First-principles data

VWPt2 (Cmmm) was studied in SevenNet-0 (machine-learned potential), where its average volume per atom equals 15.0 Å³/atom.
monoclinic Ge4Si (C2/m) was studied in GFN1-xTB (tight binding), where its average volume per atom equals 23.9 Å³/atom.
Within DFT-LDA, Ga5P3As2 (I-4m2) is found to have an average volume per atom of 20.5 Å³/atom.
Within r²SCAN, cubic YLu3Al4 (Im-3m) is found to have an average volume per atom of 21.8 Å³/atom.
Pb5S2Se2Te (R3m) was studied in HSE, where its average volume per atom equals 29.2 Å³/atom.
Mg5PdZn (P4/mmm) was studied in rev-vdW-DF2, where its average volume per atom equals 20.8 Å³/atom.
tetragonal Ga3B4P7 (I-4m2) (under an applied pressure of 6 GPa) was studied in r²SCAN, where its average volume per atom equals 14.4 Å³/atom.
wurtzite aluminium phosphide was studied in GGA-PBEsol, where its average volume per atom equals 20.5 Å³/atom.
Within PET-MAD-S 1.6+D3(BJ) (machine-learned potential), anatase TiO2 (I41/amd) (-0.75% uniaxial strain along [100]) is found to have an average volume per atom of 11.2 Å³/atom. In the lab, unstrained TiO2 (I41/amd) shows a volume of 12.01 Å³/atom (diffraction).
Within r²SCAN+D3(BJ), orthorhombic BrF3 (bromine(III) fluoride) (Cmc2_1) is found to have an average volume per atom of 15.4 Å³/atom. When it is measured, the volume is 16.07 Å³/atom (diffraction).
rhombohedral GaAl2BAs4 (R3m) was studied in r²SCAN, where its average volume per atom equals 20.6 Å³/atom.
Within r²SCAN, orthorhombic MgPb2Sn2Te5 (Imm2) is found to have an average volume per atom of 32.3 Å³/atom.
Within optB88-vdW, orthorhombic Ta2Pd (Fmmm) is found to have an average volume per atom of 17.0 Å³/atom.
rhombohedral Ge3Si2 (R-3m) was studied in r²SCAN, where its average volume per atom equals 21.6 Å³/atom.
tetragonal Al4AsSb3 (P-4m2) (uniaxial strain ε = -1% along [100]) was studied in DFT-LDA, where its average volume per atom equals 26.9 Å³/atom.
Within DFT-LDA, monoclinic In2BNP2 (Cm) is found to have an average volume per atom of 16.6 Å³/atom.
Within r²SCAN, trigonal AgAlSe2 (silver aluminum diselenide) (P3m1) is found to have an average volume per atom of 21.4 Å³/atom. When AgAlSe2 (I-42d) is measured, the volume is 23.83 Å³/atom (diffraction).
LaRuC2 (Cmcm) was studied in r²SCAN, where its average volume per atom equals 14.3 Å³/atom.
orthorhombic Hg3SSeTe (Imm2) was studied in PET-OMat-S (machine-learned potential), where its average volume per atom equals 31.4 Å³/atom.
Within r²SCAN, hexagonal barium dichloride is found to have an average volume per atom of 29.4 Å³/atom. In the lab, BaCl2 (Fm-3m) shows a volume of 32.95 Å³/atom (diffraction).
In5N2P2Sb (R3m) was studied in GGA-PBEsol, where its average volume per atom equals 22.6 Å³/atom.
alpha-SnS (Pnma) (at 4 GPa) was studied in optB88-vdW, where its average volume per atom equals 22.9 Å³/atom. As measured, SnS (Pnma) at ambient pressure has a volume of 24.31 Å³/atom (diffraction).
MoW3O12 (Pm) (+0.8% biaxial strain in the (001) plane) was studied in PET-MAD-S 1.6 (machine-learned potential), where its average volume per atom equals 14.1 Å³/atom.
Within GGA-PBEsol, NaCaLaBr6 (P3) (-0.75% biaxial strain in the (11-20) plane) is found to have an average volume per atom of 26.9 Å³/atom.